Computed values

## Sc3Al (space group Pm-3m, No. 221)
TPSS results
volume per atom: 21.2 A^3/atom

## Sc2HfCu (space group P4/mmm, No. 123), +0.5% uniaxial strain along [001]
HSE06 results
volume per atom: 20.6 A^3/atom

## GaAlN2 (space group P-4m2, No. 115), at 5 GPa
r2SCAN results
volume per atom: 10.7 A^3/atom

## Ag3Bi (space group Pmmn, No. 59)
r2SCAN results
volume per atom: 20.6 A^3/atom

## Rh4Ga3Ge (space group P4/mmm)
r2SCAN results
volume per atom: 13.7 A^3/atom

## AlB2-type HfB2
WC results
volume per atom: 9.8 A^3/atom
experiment: volume = 9.90 Å³/atom (diffraction)

## zincblende CoN, at 9 GPa
rSCAN results
volume per atom: 9.1 A^3/atom

## Pt6SiGe (space group I-42m, No. 121)
MACE-MPA-0 (machine-learned potential) results
volume per atom: 15.3 A^3/atom

## RhPtZnSn (space group Pmmm, No. 47)
BLYP results
volume per atom: 17.1 A^3/atom

## MgHfPd2 (space group Fm-3m)
PBEsol results
volume per atom: 16.7 A^3/atom

## β-Al2TiO5 (space group Cmcm), +1.5% biaxial strain in the (100) plane
r2SCAN results
volume per atom: 10.3 A^3/atom

## In4As3Sb (space group P3m1, No. 156)
PET-OMat-S (machine-learned potential) results
volume per atom: 31.4 A^3/atom